Calculated properties

monoclinic InAl<sub>3</sub>N<sub>3</sub>Sb (Pm, No. 6) by PET-OMAD-S (machine-learned potential) → atomic volume 15.3 Å³ per atom
tetragonal Pd<sub>4</sub>S (tetrapalladium sulfide) (P-42<sub>1</sub>c, No. 114) by HSE06 hybrid DFT → atomic volume 14.8 Å³ per atom
monoclinic CoAs<sub>2</sub> (cobalt diarsenide) (P2<sub>1</sub>/c, No. 14), +0.5% axial strain in the [010] direction by DFT (PBEsol) → atomic volume 15.1 Å³ per atom [measured: unstrained CoAs2 (P21/c): volume 15.42 Å³/atom (diffraction)]
Ca2Pb3O8 (C2/m) by r²SCAN+rVV10 → atomic volume 15.1 Å³ per atom
rhombohedral SnPbTe<sub>2</sub> (R-3m, No. 166) by r2SCAN meta-GGA → atomic volume 33.6 Å³ per atom
hexagonal V<sub>4</sub>In<sub>3</sub> (P6/mmm, No. 191) by optB88-vdW (remark: not the ground state; doubtful) → atomic volume 17.6 Å³ per atom
monoclinic AgAl (P2/m, No. 10) by DFT (PBEsol) → atomic volume 16.2 Å³ per atom [measured: AgAl (R-3m): volume 17.18 Å³/atom (diffraction)]
tetragonal In<sub>2</sub>Ga<sub>2</sub>AlN<sub>5</sub> (I-4m2, No. 119) by PET-OMat-S (machine-learned potential) → atomic volume 13.1 Å³ per atom
trigonal MgCd<sub>3</sub>Hg<sub>2</sub>Te<sub>6</sub> (P3m1, No. 156) by r2SCAN meta-GGA → atomic volume 35.1 Å³ per atom
zinc-blende gallium arsenide, +1.2% axial strain in the [111] direction by PET-OMat-S+D3(BJ) (machine-learned potential) → atomic volume 23.1 Å³ per atom [measured: unstrained GaAs (F-43m): volume 22.59 Å³/atom (diffraction)]
Hf3RuZn2 (P4/mmm) by DFT (PBEsol) → atomic volume 17.0 Å³ per atom
rhombohedral TaB<sub>2</sub> (tantalum diboride) (R-3m, No. 166) by DFT (PBEsol) → atomic volume 10.3 Å³ per atom [measured: TaB2 (P6/mmm): volume 8.81 Å³/atom (diffraction)]